DFT results

Measurements on Zn (P63/mmc) find a band gap of 0 eV (a metal, no gap). We ran GGA-PBEsol on hexagonal close-packed zinc metal (started as Cmcm) and found that its theoretical Eg is 0.00 eV.